Calculated properties

Calculations on Cu3GaO6 (R3) with r2SCAN+rVV10 yield a net magnetization of 0.20 μB per atom.

With DFT (r2SCAN), we obtain for PaFe4Ni8 (I4/mmm) a computed band gap Eg of 0.00 eV.

Calculations on CrTi2N3 (Immm) (double counting: fixed, bands: r2scan, kelvin: 600) with r2SCAN+DMFT at 600 K with a fixed double counting, paramagnetic yield a DMFT spectral gap in the paramagnetic state of 0.0 eV, a maximum persistent local magnetic moment along one axis in the paramagnetic state (DMFT) of 1.50 Bohr magnetons and a largest instantaneous local magnetic moment along one axis from DMFT of 2.17 Bohr magnetons.

Calculations on Ta2VFe2CoSb3 (P3m1) (double counting: fixed, bands: r2scan, kelvin: 600) with r2SCAN+DMFT at 600 K with a fixed double counting, paramagnetic yield a DMFT spectral gap in the paramagnetic state of 0.0 eV, a maximum persistent local magnetic moment along one axis in the paramagnetic state (DMFT) of 1.13 Bohr magnetons and a largest instantaneous local magnetic moment along one axis from DMFT of 2.12 Bohr magnetons.

With r2SCAN+rVV10, we obtain for BiCuSe2(0001) surface (P3m1) (remark: may be polar) a surface energy γ of 0.34 J/m².

Calculations on Rb2AuBi (Cmcm) with r2SCAN with spin-orbit coupling yield a valence-band-edge spin splitting calculated with r²SCAN of 0.000 meV, a r²SCAN linear spin-splitting constant α_VBM of 0.00 eV Å, a Rashba contribution to the spin texture at the valence band edge (r2SCAN) of 0.00 %, a CB-edge spin splitting Δc from r2SCAN of 0.000 meV and a CBM k-linear spin-splitting strength (r2SCAN+SOC) of 0.00 eV Å.

With DFT (r2SCAN), we obtain for Na2SnO3(101) surface (C2/c) a VBM depth below vacuum of 5.34 eV.

With DFT (r2SCAN), we obtain for ZnTe (Pnma) an average volume per atom of 29.5 A^3/atom. In experiments on ZnTe (F-43m), the volume is 28.22 Å³/atom (diffraction).

With r2SCAN+U, we obtain for MoOF (Pmn21) a rigidity modulus of 42 GPa and a modulus of elasticity in tension of 116 GPa.

With DFT (r2SCAN), we obtain for Ba2CuSe3 (P4/nmm) a formation energy per atom of -1.67 eV atom⁻¹.

Calculations on Nb5Fe3 (R-3m) with DFT (r2SCAN) yield a formation energy per atom of 0.16 eV atom⁻¹.

Calculations on AgTiO(PO4) (C2/c) (NSP calculation) with r2SCAN+rVV10 yield an average volume per atom of 11.5 A^3/atom.

Calculations on Ca3RhBi3 (Immm) with DFT (r2SCAN) yield an average volume per atom of 29.1 A^3/atom.

Calculations on CuCd2O3 (C2/c) with r2SCAN+U yield a density ρ of 7.66 g/cm^3 and an E_compound − E_competing phases of 45 meV atom⁻¹.

Calculations on MnFe2Pd(112) surface (Immm) with DFT (r2SCAN) yield a surface energy γ of 1.85 J/m².

With r2SCAN+rVV10, we obtain for Y2Sc2ZrP3 (P21/m) a formation energy per atom of -1.30 eV atom⁻¹.